DFT results

[DFT (PBEsol)] Hg2S7Zn5 [I-4m2]: Debye temperature from elastic wave velocities = 271.8 K
[DFT (PBEsol)] Al5GaIr6 [Cmmm]: Debye temperature from elastic wave velocities = 377.6 K
[DFT (r2SCAN)] F6IrY [R-3] (remark: doubtful: it relaxed to a cell whose proportions differ from the given one's by over 8%): Debye temperature from elastic wave velocities = 226.4 K
[DFT (r2SCAN)] AuBaCu2 [R-3m]: Debye temperature from elastic wave velocities = 165.8 K
[DFT (r2SCAN)] CuAlSe2 [P42/m]: Debye temperature from elastic wave velocities = 148.3 K
[hybrid DFT (HSE06)] CoIr2Nb [P4/mmm]: Debye temperature from elastic wave velocities = 487.3 K
[DFT (r2SCAN)] La4SnPTe2 [P2/m]: Debye temperature from elastic wave velocities = 241.6 K
[DFT (PBEsol)] BaGePd3 [Imma]: Debye temperature from elastic wave velocities = 227.1 K
[HSE12s] CrMn2AlB4 [Pmmm]: Debye temperature from elastic wave velocities = 1007 K
[hybrid DFT (HSE06)] At2Cd [I-42d]: Debye temperature from elastic wave velocities = 65.22 K
[DFT (r2SCAN)] Hf3VCo2Ge3 [Amm2]: Debye temperature from elastic wave velocities = 366.5 K
[DFT (r2SCAN)] AlCo2Sc2 [Immm]: Debye temperature from elastic wave velocities = 375.5 K
[GAM] RbSc2Se4Tl [P-6m2]: Debye temperature from elastic wave velocities = 217.8 K
[DFT (r2SCAN)] Mg4SSe3 [Pmm2]: Debye temperature from elastic wave velocities = 283.0 K
[DFT (r2SCAN)] Ca3Ni2Sr2 [C2/m], lattice fixed to that of Sr2Ca3Pt2: Debye temperature from elastic wave velocities = 212.2 K
[DFT (PBEsol)] AsLaSbY [R3m]: Debye temperature from elastic wave velocities = 270.4 K
[PET-MAD-S 1.6 (machine-learned potential)] AuZn5 [Amm2]: Debye temperature from elastic wave velocities = 257.0 K
[DFT (PBEsol)] AgCuIr4 [Amm2]: Debye temperature from elastic wave velocities = 315.9 K
[DFT (r2SCAN)] In2BiSbO8 [Immm]: Debye temperature from elastic wave velocities = 443.1 K
[DFT (PBEsol)] HfO4Pt [I4_1md]: Debye temperature from elastic wave velocities = 414.1 K
[MACE-MPA-0 (machine-learned potential)] AgMnI4 [C2] (remark: not the ground state): Debye temperature from elastic wave velocities = 79.42 K
[DFT (r2SCAN)] AgAsSr [I4_1md]: Debye temperature from elastic wave velocities = 235.5 K [experiment: AgAsSr (P63/mmc): Debye temperature 220 K (single crystal, calorimetric, low-temperature Cp/T fit with T^3 and T^5 terms)]
[DFT (PBEsol)] Al6NbTa [Cmmm]: Debye temperature from elastic wave velocities = 573.8 K
[DFT (PBEsol)] SnGe3Si6 [Imm2]: Debye temperature from elastic wave velocities = 423.4 K